DD-RSH-CAM with spin-orbit coupling run on Ba5Ga6O14 in Cmc21 finished: calculated band-gap energy = 6.29 eV
DFT-HSE06 run on pyrite-type CdSe2 finished: calculated band-gap energy = 1.50 eV
r2SCAN+rVV10 run on CaSnSe2 in R-3m finished: calculated band-gap energy = 1.21 eV
DFT-HSE06 run on Mg2(BO3)F in Pnma finished: calculated band-gap energy = 6.54 eV
G0W0 with spin-orbit coupling run on ZnGa2GeN4 in I-42m finished: calculated band-gap energy = 3.19 eV; vs measured: ZnGa2GeN4 (alloy, P63mc): band gap = 3.02 eV
DFT-HSE06 run on PbNb2O6 in C2/c finished: calculated band-gap energy = 3.97 eV
DFT-HSE06 run on Cs3InF6 in Fm-3m finished: calculated band-gap energy = 7.20 eV
DFT-HSE06 run on SrGa2O4 in P6322 finished: calculated band-gap energy = 4.40 eV; vs measured: SrGa2O4 (phase not stated): optical gap = 4.7 eV (optical absorption)
HSEsol run on ordered CdSiSb1.875As0.125 in C2 finished: calculated band-gap energy = 0.98 eV
DFT-HSE06 run on TlVO3 in Pbcm finished: calculated band-gap energy = 3.88 eV
DFT-r2SCAN run on CaPb3 in Pm-3m finished: calculated band-gap energy = 0.00 eV; vs measured: band gap = 0 eV (L1_2, a metal, no gap)
DFT-HSE06 run on ordered Ge0.1Si2.9N4 in Pm finished: calculated band-gap energy = 5.71 eV
DFT-HSE06 run on SrMn4O8 in I4/m finished: calculated band-gap energy = 0.00 eV
DFT-HSE06 run on petedunnite (CaZnSi2O6) in C2/c finished: calculated band-gap energy = 6.18 eV
DFT-HSE06 run on OsPdSb6 in C2/m finished: calculated band-gap energy = 0.00 eV
DFT-HSE06 run on scheelite-type CaMoO4 finished: calculated band-gap energy = 4.88 eV; vs measured: band gap = 4.76 eV (single crystal, optical absorption edge)
DFT-HSE06 run on Zr3GeO8 in I-42m finished: calculated band-gap energy = 5.73 eV
DFT-r2SCAN run on VAl2 in I41/amd finished: calculated band-gap energy = 0.00 eV
DFT-HSE06 run on Mg2HgS3 in Cmc21 finished: calculated band-gap energy = 3.03 eV
evGW0 run on ordered Cd0.75Zn0.25Se in P-43m finished: calculated band-gap energy = 2.01 eV
DFT-HSE06 run on Y2Ge2O7 in P21/c finished: calculated band-gap energy = 5.76 eV
DFT-HSE06 run on Cu2ZnSiTe3S in Cm finished: calculated band-gap energy = 1.20 eV
DFT-HSE06 run on Pr7TiNi8Bi8 in F-43m (remark: 4f levels left out) finished: calculated band-gap energy = 0.00 eV
DFT-HSE06 run on Ti3GeO8 in Cmmm finished: calculated band-gap energy = 3.15 eV